DFT results

| crystal | symmetry | case | method | remark | result | expt. |
|---|---|---|---|---|---|---|
| NiP2SnSe6 | C2 | 2D sheet, number of layers: 2 | PBEsol | - | theoretical E_gap 0.0 eV | - |
| stishovite (SiO2) | P42/mnm | (100) surface, 8.4 Å film | WC | - | theoretical E_gap 4.6 eV | bulk SiO2 (P42/mnm): optical gap 8.75 eV (single crystal, 290 K, optical absorption threshold) |
| h-TiAl2 | - | (100) facet, d_slab = 3.9 Å | LDA | doubtful: it includes the strain energy of another functional's geometry | surface energy 2.0 J/m^2 | - |
| TiSi2-type TiGe2 | - | (001) facet, d_slab = 6.6 Å | PBE | - | WF 4.0 eV | - |
| MoCo2B4 | Immm | - | LDA | - | density of states N(E) averaged over approximately E_F ± 0.2 eV 0.257 states/eV per atom | - |
| VSSe | P3m1 | sheet, 3 layers | PBE+D3(BJ) | - | WF 4.9 eV | - |
| Cd2Zn2Te3Se | R3m | - | PBE+D3(BJ) | - | theoretical E_gap 0.4 eV | - |
| FeBi2Se4 | R-3m | 2D sheet, 1 monolayer | LDA | - | net magnetic moment μ 0.6 μB per atom | - |
| LaBi2FeO6 | R3 | Mg substituting for Bi (6-fold site), 1 in 8 | PBEsol | - | net spin magnetic moment per cell 19 μ_B; highest spin magnetic moment among all atomic sites 3.916 μ_B | - |
| YLuN2 | P4/mmm | (110) facet, d_slab = 4.7 Å | PBE | - | ionization potential 2.8 eV | - |
| WC-type NbN | - | (11-20) facet, d_slab = 5.9 Å | PBEsol | - | density of states N(E) averaged over approximately E_F ± 0.2 eV 0.624 states/eV per atom | - |
| InGa4AlSb6 | R3 | neutral Sb vacancy (next to 4 Ga), 24-atom cell, from the pure elements | PBE+D3 | doubtful: it includes the strain energy of another functional's geometry | ΔE_f 2.6 eV | - |
| LaIrP | I41md | - | PET-OMat-S (machine-learned potential) | - | average volume per atom 21 A^3/atom | - |
| CuPt-ordered InGaP2 | R3m | - | PBE | - | B_0 66 GPa | - |
| Y2Ni2Ge | Immm | (100) facet, d_slab = 6.1 Å | r2SCAN+rVV10 | - | density of states N(E) averaged over approximately E_F ± 0.2 eV 0.748 states/eV per atom | - |
| HfSnO4 | Cmmm | (010) facet, d_slab = 6.9 Å | r2SCAN+rVV10 | - | surface energy 1.4 J/m^2 | - |
| Cr2NCl | P3m1 | (11-20) facet, d_slab = 4.7 Å | PBE | doubtful | ionization potential 4.5 eV | - |
| Co6Pd | C2/m | - | PBE | - | net magnetic moment μ 1.5 μB per atom | - |
| InSe | Pnnm | P replacing Se, substituted fraction x = 1/16 | r2SCAN | doubtful | theoretical largest gap near E_F 1.164 eV; theoretical energy separation between the highest filled and lowest empty states 0.000 eV | undoped InSe (phase not stated): band gap 1.2 eV (direct, bulk) |
| GaAlAsSb | P3m1 | - | PBE | - | B_0 55 GPa | - |
| TaMoS2Se2 | P3m1 | Cl substituting for S (next to 3 Mo), under -1.5% of biaxial strain in the (0001) plane, 25% Cl | vdW-DF-cx | doubtful: the average over energy may be far from the value at the Fermi level itself, and can even change the other way | density of states N(E) averaged over approximately E_F ± 0.4 eV 0.546 states/eV per atom | - |
| PtPdSi2 | Pmc2_1 | - | SCAN | doubtful: it includes the strain energy of another functional's geometry | heat of formation -0.7 eV atom⁻¹ | - |
| GaAlO3 | R3c | - | PBEsol+D3(BJ) | - | theoretical lowest direct bandgap 4.003 eV | GaAlO3 (alloy, R-3c): band gap 6.45 eV (film, XPS energy-loss onset) |
| Mo2N | R-3m | (10-11) surface, 9.8 Å film | PBEsol | - | WF 4.0 eV | Mo2N (phase not stated): work function 5.33 eV |
| SrAgCuSi | R3m | - | PET-MAD-S 1.6 (machine-learned potential) | - | G_H 29.78 GPa; modulus of elasticity (Hill average) 76.20 GPa; elastic constant C11 124.9 GPa; elastic constant C12 44.86 GPa; elastic constant C13 31.15 GPa; elastic constant C33 75.01 GPa | - |
| ordered PtS0.5Te0.5 | R3m | 2D sheet, 1 monolayer | LDA | - | heat of formation -0.2 eV atom⁻¹ | - |
| Hf5ZrCN5 | P1 | P replacing C, substituted fraction x = 1/4 | r2SCAN | - | density of states N(E) averaged over approximately E_F ± 0.4 eV 0.293 states/eV per atom | - |
| Ge3Si2C3 | P3m1 | - | PBE | - | density of states N(E) averaged over approximately E_F ± 0.2 eV 0.200 states/eV per atom | - |
| HfTiCSi | Pmc21 | P substituting for C, 1 in 8 | optB88-vdW | - | density of states N(E) averaged over approximately E_F ± 0.4 eV 0.385 states/eV per atom | - |
| HfZrTiN3 | P3m1 | neutral Zr vacancy, 24-atom cell, μ_i = μ_i(pure element) | PBE | doubtful: it includes the strain energy of another functional's geometry | ΔE_f 2.3 eV | - |
| Al2GeSiO7 | Cm | - | SevenNet-0+D3(BJ) (machine-learned potential) | - | average volume per atom 11 A^3/atom | - |
| zinc-blende InP | F-43m | (110) surface, 12.6 Å film | PBE | - | ionization potential 5.2 eV | ionisation energy 5.77 eV (single crystal, (110) face, 1x1 surface) |